Computed values

crystal & symmetry & system & measured & method & remark & result \\
\hline
V2O5 & C2/m & - & V2O5 (Pmmn): volume 12.91 Å³/atom (diffraction) & r2SCAN+D4 & - & cell volume per atom 12.6 Å³/atom \\
V₃Mo₂Re₄N₈ (vanadium molybdenum rhenium nitride) & P6̄m2 & - & - & r2SCAN & - & cell volume per atom 9.9 Å³/atom \\
CuInTeS & I2₁2₁2₁ & - & - & r2SCAN+rVV10 & - & enthalpy of formation -0.44 eV per atom \\
Tb₆Pt₄Sn₃ intermetallic & I4/mcm & - & - & r2SCAN & - & bulk elastic modulus 73 GPa \\
ordered Ga₀.₅Al₀.₅As & R3m & - & - & HSE06+D3 & - & net magnetization 0.00 Bohr magnetons per atom \\
Pt4Bi3Sb5 & R3 & - & - & PBEsol & - & bulk elastic modulus 110 GPa \\
NaSc₄N₃ (sodium scandium nitride) & R3̄m & - & - & r2SCAN, with faces that a learned potential relaxed and DFT didn't & - & E_form of a 5 nm particle from MLFF-relaxed slabs not re-relaxed in DFT -1.433 eV per atom \\
BaRh₂P₄ (barium rhodium phosphide) & I4/mmm & (312) face & - & r2SCAN & - & work function φ 3.66 eV \\
Lu₃Mg₂GaGe₂O₁₂ & P1 & - & - & r2SCAN & - & mass per unit volume 7.87 g/cm³; decomposition energy (negative if stable) 68 meV/atom; crystal binding energy relative to isolated atoms 5.91 eV per atom \\
SrBeBiH (strontium beryllium bismuth hydride) & P3̄m1 & - & - & r2SCAN & - & mass per unit volume 6.22 g/cm³; decomposition energy (negative if stable) 23 meV/atom; crystal binding energy relative to isolated atoms 3.12 eV per atom \\
ordered Sr₀.₅Ca₀.₅Cu₂ & Immm & - & - & r2SCAN & - & cell volume per atom 20.6 Å³/atom \\
VW₁₁Pb intermetallic & I4/mmm & - & - & r2SCAN & - & net magnetization 0.00 Bohr magnetons per atom \\
CsKGa2O(BO3)2 & C2221 & - & - & r2SCAN & - & modulus of rigidity (G) 8 GPa; Young's modulus of elasticity 22 GPa \\
Na₂Y₅Bi₄Se₂ (sodium yttrium bismuth selenide) & R3̄m & - & - & r2SCAN+rVV10 & - & enthalpy of formation -1.26 eV per atom \\
NdTmO₂Te(001) surface & I4mm & - & - & r2SCAN & may be polar & γ_surf 0.79 J/m2 \\
K3TlSnS4 & P-43n & - & - & r2SCAN+rVV10 & - & cell volume per atom 30.1 Å³/atom \\